Q: What does PBE give for Pt5PdSi3 [C2, monoclinic]?
A: The lattice constant a is 12.77 Å, the lattice constant b is 5.620 Å, the lattice constant c is 4.100 Å, the density is 13.65 g/cm³, the mean distance to the nearest neighbour is 2.483 Å and the β of the conventional cell is 105.3 °.

Q: What does PBE give for Hf2TiCN2 [I4/mmm, tetragonal]?
A: The lattice constant a is 3.158 Å and the lattice constant c is 13.71 Å.

Q: What does r2SCAN+D3(BJ) give for Pt3TeSe5 [P3m1]?
A: The lattice constant a is 3.792 Å and the lattice constant c is 15.44 Å.

Task: estimate the PBEsol result for In2PSb [P-4m2].
Answer: lattice constant a 4.375 Å, lattice constant c 6.226 Å, density 5.327 g/cm³, mean distance to the nearest neighbour 2.642 Å and mean distance from In to its 4 nearest neighbours 2.688 Å

Task: estimate the PBE+D3(BJ) result for NiSePS2 [C2, monoclinic].
Answer: lattice constant a 5.851 Å, lattice constant b 10.21 Å, lattice constant c 6.506 Å, density 4.156 g/cm³, mean distance to the nearest neighbour 2.155 Å and β of the conventional cell 106.9 °

Q: What does PBEsol give for ordered Hf0.25Ti0.25Zr0.5O2 [I-42m, tetragonal]?
A: The lattice constant a is 5.014 Å and the lattice constant c is 10.34 Å.

Q: What does PBEsol give for Bi at the Ge position in rutile germanium oxide [P42/mnm, tetragonal] (sublattice concentration 1/8)?
A: The lattice constant a is 4.536 Å, the lattice constant c is 2.973 Å, the mean distance from the doped site to its 6 nearest neighbours is 2.125 Å and the change in volume per atom is 7.478 %.

Q: What does PBE give for B at the Si position (site 2 of 3) in ordered Ge0.4Si0.6 [C2/m, monoclinic] (16.7% B doping)?
A: The lattice constant a is 12.78 Å, the lattice constant b is 3.736 Å, the lattice constant c is 9.470 Å, the mean distance from the doped site to its 4 nearest neighbours is 2.101 Å and the change in volume per atom is -8.879 %.

Q: What does PBEsol give for CdZn5S4Te2 [Cm, monoclinic]?
A: The lattice constant a is 13.34 Å, the lattice constant b is 3.987 Å, the lattice constant c is 11.27 Å, the density is 5.027 g/cm³, the mean distance to the nearest neighbour is 2.387 Å and the β of the conventional cell is 114.9 °.

Task: estimate the PBE result for a slab model of the (100) surface of TiCu (thickness: approx. 8 Å).
Answer: lattice constant a 3.128 Å, lattice constant b 5.921 Å, mean distance to the nearest neighbour 2.579 Å and height between the outermost atoms 6.131 Å

Q: What does PBE give for Cu substituting for Ni in Co3Ni2Si10 [P-1] (1 in 4)?
A: The lattice constant a is 3.812 Å, the lattice constant b is 6.602 Å, the lattice constant c is 8.533 Å, the mean distance from the doped site to its 8 nearest neighbours is 2.396 Å and the change in volume per atom is 0.856 %.

Q: What does PBE give for ordered LuTa0.5Nb0.5O4 [P2, monoclinic] (remark: doubtful)?
A: The lattice constant a is 5.048 Å and the mean distance from Lu to its 6 nearest neighbours is 2.255 Å.

Q: What does r2SCAN give for Zr at the Hf position in HfTa2C3 [I4/mmm, tetragonal] (20% Zr doping)?
A: The lattice constant a is 3.199 Å, the lattice constant c is 13.55 Å, the mean distance from the doped site to its 6 nearest neighbours is 2.288 Å and the change in volume per atom is 0.309 %.

Q: What does r2SCAN give for A15 triniobium germanide [Pm-3n, cubic]?
A: The lattice constant a is 5.145 Å, the density is 8.569 g/cm³, the mean distance to the nearest neighbour is 2.648 Å and the mean distance from Ge to its 12 nearest neighbours is 2.876 Å.
In the lab, Nb3Ge (Pm-3n) shows a = 5.133 Å (A15) and a density of 8.47 g/cm³ (β-W type, X-ray density).

Q: What does PBEsol give for As at the Te position in mercuric telluride [P3m1, trigonal] (sublattice concentration 1/18)?
A: The lattice constant a is 4.581 Å, the lattice constant c is 7.550 Å, the mean distance from the doped site to its 4 nearest neighbours is 2.574 Å and the change in volume per atom is -1.460 %.

Task: estimate the PBEsol result for an isolated sheet of ordered TiSTe0.25Se0.75.
Answer: lattice constant a 6.873 Å and height between the outermost atoms 3.245 Å

Task: estimate the r2SCAN result for Sn at the In position (next to 1 As and 3 P) in In2GaAsP2 [Cc, monoclinic] (25% Sn doping).
Answer: lattice constant a 7.181 Å, lattice constant b 12.45 Å, lattice constant c 7.168 Å, mean distance from the doped site to its 4 nearest neighbours 2.643 Å and change in volume per atom 2.437 %

Q: What does PBE give for P substituting for O (site 1 of 2) in YInO3 [R32] (1 in 18)?
A: The lattice constant a is 5.709 Å, the lattice constant c is 15.94 Å, the mean distance from the doped site to its 4 nearest neighbours is 2.792 Å and the change in volume per atom is 6.137 %.

Task: estimate the PBE result for Br at the Cl position in lanthanum(III) chloride [P-3, trigonal] (sublattice concentration 1/18).
Answer: lattice constant a 7.657 Å, lattice constant c 4.386 Å, mean distance from the doped site to its 11 nearest neighbours 3.393 Å and change in volume per atom 0.975 %

Q: What does PBE give for rutile MgF2 [P42/mnm]?
A: The lattice constant a is 4.684 Å, the lattice constant c is 3.084 Å, the density is 3.057 g/cm³, the mean distance to the nearest neighbour is 2.010 Å and the shortest distance between two atoms is 2.010 Å.
In the lab, MgF2 (P42/mnm) shows a = 4.621 Å (tetragonal) and a density of 3.15 g/cm³ (sellaite, given as specific gravity).

Task: estimate the r2SCAN result for ordered AlAs0.5Sb0.5 [R3m, rhombohedral].
Answer: lattice constant a 4.191 Å and lattice constant c 20.59 Å

Task: estimate the PBEsol result for CdZn2SSe2 [P3m1, trigonal].
Answer: lattice constant a 4.025 Å, lattice constant c 9.882 Å, density 5.189 g/cm³, mean distance to the nearest neighbour 2.408 Å and shortest distance between two atoms 2.311 Å

Q: What does r2SCAN give for K2Ag4S3 [C2/m, monoclinic]?
A: The lattice constant a is 17.57 Å, the lattice constant b is 4.263 Å, the lattice constant c is 11.59 Å, the density is 4.883 g/cm³, the mean distance to the nearest neighbour is 2.679 Å and the β of the conventional cell is 108.3 °.
In the lab, it shows a = 17.36, b = 4.296, c = 11.603 Å (powder, Guinier X-ray diffraction, on the paper's own axes).

Task: estimate the PBE result for CsCl-type cobalt monosilicide [Pm-3m, cubic].
Answer: lattice constant a 2.784 Å

Task: estimate the PBE result for Ta2O5 [Pbam].
Answer: lattice constant a 5.769 Å, lattice constant b 12.05 Å and lattice constant c 3.613 Å

Q: What does r2SCAN give for ordered Hf0.2Ti0.8N [R-3m, rhombohedral]?
A: The lattice constant a is 3.044 Å and the lattice constant c is 37.13 Å.

Task: estimate the PBE result for In substituting for Ti in ScTiN2 [Pmmn] (1 in 8).
Answer: lattice constant a 3.105 Å, lattice constant b 4.422 Å, lattice constant c 6.232 Å, mean distance from the doped site to its 6 nearest neighbours 2.260 Å and change in volume per atom 2.298 %

Task: estimate the PBE result for PdNiSi2 [Pmc21, orthorhombic].
Answer: lattice constant a 3.396 Å, lattice constant b 5.931 Å, lattice constant c 5.412 Å, density 6.740 g/cm³, mean distance to the nearest neighbour 2.349 Å and shortest distance between two atoms 2.325 Å

Q: What does PBE+D3(BJ) give for NbWSe4 [P-6m2, hexagonal]?
A: The lattice constant a is 3.349 Å and the lattice constant c is 12.66 Å.

Q: What does PBE give for TlTiPSe5 [C2/m, monoclinic]?
A: The lattice constant a is 19.16 Å, the lattice constant b is 7.390 Å, the lattice constant c is 6.961 Å, the density is 4.661 g/cm³, the mean distance to the nearest neighbour is 2.409 Å and the β of the conventional cell is 101.3 °.

Q: What does LDA give for YSc3AlN5 [Cm, monoclinic]?
A: The lattice constant a is 10.39 Å, the lattice constant b is 3.131 Å, the lattice constant c is 7.744 Å, the density is 4.804 g/cm³, the mean distance to the nearest neighbour is 2.144 Å and the mean distance from Al to its 6 nearest neighbours is 2.171 Å.

Q: What does PBEsol give for Cr at the Ni position (site 1 of 2) in ordered NiHf0.5Ti0.5O3 [R3, rhombohedral] (sublattice concentration 1/8)?
A: The lattice constant a is 5.141 Å, the lattice constant c is 13.63 Å, the mean distance from the doped site to its 6 nearest neighbours is 1.999 Å and the change in volume per atom is 0.274 %.